DFT results

Q: What does HSE06 give for LiS8 (space group Cm) (at 4.5 GPa)?
A: The calculated energy gap is 0.00 eV.

Task: estimate the HSE03 result for alpha-PbO2-type titania.
Answer: calculated energy gap 3.86 eV
Measurements on TiO2 (Pbcn) find a band gap of 3.18 eV (powder, nanostructure, valence-loss EELS and UV-VIS diffuse reflectance).

Q: What does B1WC give for triclinic C<sub>12</sub>H<sub>18</sub>Cd<sub>2</sub>Cl<sub>4</sub>N<sub>6</sub>S<sub>2</sub> (space group P-1, no. 2)?
A: The calculated energy gap is 4.34 eV.

Q: What does HSE06 give for rock-salt gallium(III) arsenide (space group Fm-3m, no. 225)?
A: The calculated energy gap is 0.00 eV.
When GaAs (F-43m) is measured, the band gap is 1.35 eV (direct).

Task: estimate the vdW-DF3-opt1 result for monoclinic Pt<sub>2</sub>AgS<sub>4</sub> (space group P2/m, no. 10).
Answer: calculated energy gap 0.19 eV

Task: estimate the HSE06 result for orthorhombic Sr<sub>2</sub>CuF<sub>6</sub> (space group Cmce, no. 64) (+0.5% strain applied along the [100] axis).
Answer: calculated energy gap 5.52 eV

Q: What does HSE06 give for Co2FeGa (space group Fm-3m)?
A: The calculated energy gap is 0.00 eV.
Experimentally, it has a band gap of 0 eV (metallic, no gap).

Task: estimate the HSE06 result for monoclinic K<sub>2</sub>Li<sub>2</sub>CuPdS<sub>4</sub> (space group Cm, no. 8).
Answer: calculated energy gap 0.00 eV

Q: What does HSE06 give for LuIn2Ga2N5 (space group Immm)?
A: The calculated energy gap is 1.74 eV.

Task: estimate the CAM-B3LYP result for monoclinic MgHg<sub>2</sub>S<sub>3</sub> (space group Cc, no. 9).
Answer: calculated energy gap 4.18 eV

Task: estimate the r2SCAN result for Nb3W4Mo (space group I4/mmm) (I4/mmm order with 42% unlike pairs).
Answer: calculated energy gap 0.00 eV

Q: What does r2SCAN+D3(BJ) give for SnSbTe3 (space group R-3) (on the lattice of SnBiTe3)?
A: The calculated energy gap is 0.00 eV.